{"formula": "ordered W₀.₅Mo₀.₅O₃", "sg": "P4mm", "case": "-1% equibiaxial strain in (001)", "xc": "PBEsol", "lattice parameter along the a axis [angstrom]": 5.231, "cell parameter along the c axis [angstrom]": 4.031, "calculated density [g/cm3]": 5.657, "average nearest-neighbour interatomic distance [angstrom]": 1.796, "longest Mo bond length in the first coordination shell [angstrom]": 1.875, "relative change in the (001) interplanar spacing [%]": 1.115}
{"formula": "hexagonal GaTe", "sg": "P6₃/mmc", "xc": "PBE+D3(BJ)", "lattice parameter along the a axis [angstrom]": 4.076, "cell parameter along the c axis [angstrom]": 16.67, "calculated density [g/cm3]": 5.463, "average nearest-neighbour interatomic distance [angstrom]": 2.559, "experiment": "a = 4.02, c = 16.71 Å (hexagonal, layered); GaTe (monoclinic, C2/m): density = 5.44 g/cm³"}
{"formula": "half-Heusler CoTiAs", "case": "P = 10 GPa", "xc": "PBEsol", "lattice parameter along the a axis [angstrom]": 5.447, "calculated density [g/cm3]": 7.468, "average nearest-neighbour interatomic distance [angstrom]": 2.359, "smallest first-neighbour distance of cobalt [angstrom]": 2.359, "longest Co bond length in the first coordination shell [angstrom]": 2.359, "dilatation ΔV/V [%]": -4.823}
{"formula": "Al2NP", "sg": "R3m", "xc": "PBEsol", "lattice parameter along the a axis [angstrom]": 3.446, "cell parameter along the c axis [angstrom]": 17.43, "calculated density [g/cm3]": 2.749, "average nearest-neighbour interatomic distance [angstrom]": 2.027}
{"formula": "Mn2P2S3Se3", "sg": "R3", "case": "+3% biaxial strain in the (0001) plane", "xc": "rev-vdW-DF2", "lattice parameter along the a axis [angstrom]": 6.361, "cell parameter along the c axis [angstrom]": 19.09, "calculated density [g/cm3]": 3.761, "average nearest-neighbour interatomic distance [angstrom]": 2.244, "smallest first-neighbour distance of phosphorus [angstrom]": 2.070, "longest P bond length in the first coordination shell [angstrom]": 2.233}
{"formula": "Mn₃TeO₆", "sg": "R-3", "case": "-1% equibiaxial strain in (0001)", "xc": "PBE", "remark": "not the ground state", "lattice parameter along the a axis [angstrom]": 8.849, "cell parameter along the c axis [angstrom]": 10.96, "calculated density [g/cm3]": 5.204, "average nearest-neighbour interatomic distance [angstrom]": 2.009, "smallest first-neighbour distance of oxygen [angstrom]": 1.966, "longest O bond length in the first coordination shell [angstrom]": 2.245, "experiment": "unstrained Mn3TeO6 (Mg3TeO6 type, R-3): a = 8.875, c = 10.68 Å (X-ray diffraction), density = 5.19 g/cm³ (pycnometry)"}
{"formula": "BiTlS₂", "sg": "R-3m", "case": "P = 0.5 GPa", "xc": "r²SCAN", "lattice parameter along the a axis [angstrom]": 4.108, "cell parameter along the c axis [angstrom]": 22.17, "calculated density [g/cm3]": 7.339, "average nearest-neighbour interatomic distance [angstrom]": 2.928, "smallest first-neighbour distance of sulfur [angstrom]": 2.842, "longest S bond length in the first coordination shell [angstrom]": 3.188, "experiment": "BiTlS2 (R-3m) at ambient pressure: a = 4.1, c = 21.9 Å (x-ray diffraction)"}
{"formula": "Na₂SiO₃", "sg": "Cmc2₁", "xc": "r²SCAN", "lattice parameter along the a axis [angstrom]": 10.50, "b-axis length [angstrom]": 6.061, "cell parameter along the c axis [angstrom]": 4.788, "calculated density [g/cm3]": 2.661, "average nearest-neighbour interatomic distance [angstrom]": 1.841, "experiment": "a = 10.43, b = 6.02, c = 4.81 Å (diffraction, on the paper's own axes), density = 2.614 g/cm³"}
{"formula": "Sn₂La", "sg": "Cmmm", "xc": "PBEsol", "lattice parameter along the a axis [angstrom]": 4.541, "b-axis length [angstrom]": 15.60, "cell parameter along the c axis [angstrom]": 4.706, "calculated density [g/cm3]": 7.500, "average nearest-neighbour interatomic distance [angstrom]": 3.206}
{"formula": "Al₂MgCGe", "sg": "P3m1", "case": "P = 1.5 GPa", "xc": "r²SCAN", "lattice parameter along the a axis [angstrom]": 3.731, "cell parameter along the c axis [angstrom]": 6.249, "calculated density [g/cm3]": 3.591, "average nearest-neighbour interatomic distance [angstrom]": 2.267, "smallest first-neighbour distance of carbon [angstrom]": 2.057, "longest C bond length in the first coordination shell [angstrom]": 2.180}
{"formula": "GaInO₃", "sg": "Cm", "xc": "PBEsol", "lattice parameter along the a axis [angstrom]": 12.54, "b-axis length [angstrom]": 3.226, "cell parameter along the c axis [angstrom]": 6.024, "calculated density [g/cm3]": 6.420, "average nearest-neighbour interatomic distance [angstrom]": 1.942, "lattice angle β of the conventional cell [degrees]": 99.24}
{"formula": "Sr2TiSnO6", "sg": "I4/m", "case": "+1% biaxial strain in the (001) plane", "xc": "PBEsol", "lattice parameter along the a axis [angstrom]": 5.641, "cell parameter along the c axis [angstrom]": 7.975, "calculated density [g/cm3]": 5.730, "average nearest-neighbour interatomic distance [angstrom]": 2.097, "smallest first-neighbour distance of oxygen [angstrom]": 1.943, "longest O bond length in the first coordination shell [angstrom]": 2.068}